Calculated properties

crystal; symmetry; case; theory; remark; result; measured
Hf4MgGaN2; P-6m2; -; optB88-vdW; -; density of states N(E) averaged over approximately EF ± 0.2 eV 0.421 states/eV per atom; -
TaAu3; P-6m2; -; r²SCAN; -; "density of states N(E) averaged over approximately EF ± 0.2 eV 0.430 states/eV per atom; Fermi-surface average of vF 6.323 10⁵ m/s; Voigt–Reuss–Hill shear modulus 32.49 GPa; Hill-averaged Young's modulus 91.28 GPa; second-order elastic constant C11 196.6 GPa; second-order elastic constant C12 144.9 GPa"; -
cubic Cs2TaBr6; Fm-3m; -; WC; -; "density of states N(E) averaged over approximately EF ± 0.2 eV 0.982 states/eV per atom; Voigt–Reuss–Hill shear modulus 7.75 GPa; Hill-averaged Young's modulus 19.49 GPa; second-order elastic constant C11 20.54 GPa; second-order elastic constant C12 9.88 GPa; second-order elastic constant C44 9.95 GPa"; -
hexagonal ordered Cd2PdGa0.5Al0.5; P-6m2; -; r²SCAN; -; density of states N(E) averaged over approximately EF ± 0.2 eV 0.212 states/eV per atom; -
fcc NpH2; -; +1.6% (001) biaxial strain; r²SCAN; not the ground state; "density of states N(E) averaged over approximately EF ± 0.2 eV 0.892 states/eV per atom; Fermi-surface average of vF 1.743 10⁵ m/s; spin polarisation near the Fermi level 64.79 %; maximum local spin moment 3.570 μB"; -
Fe3N; P6322; -; PBEsol; -; "density of states N(E) averaged over approximately EF ± 0.2 eV 0.861 states/eV per atom; spin polarisation near the Fermi level -34.92 %; maximum local spin moment 1.954 μB; magnetocrystalline anisotropy energy E_MCA (positive favors an easy axis) -0.015 meV/atom; magnetocrystalline anisotropy energy per unit volume (positive values favor an easy axis) -0.252 MJ/m³; orbital magnetic moment of the most magnetic element 0.038 μB"; ordered moment = 2.2 μB (powder, for Fe, 4.2 K, time-of-flight neutron diffraction)
tetragonal MnCu4Hg5; P4/mmm; -; OFR2; -; "density of states N(E) averaged over approximately EF ± 0.2 eV 0.324 states/eV per atom; spin polarisation near the Fermi level -14.59 %; maximum local spin moment 3.999 μB"; -
tetragonal NpAu2Sn2; I4/mmm; -; LDA; not the ground state; "density of states N(E) averaged over approximately EF ± 0.2 eV 2.507 states/eV per atom; spin polarisation near the Fermi level 88.91 %; maximum local spin moment 3.986 μB"; -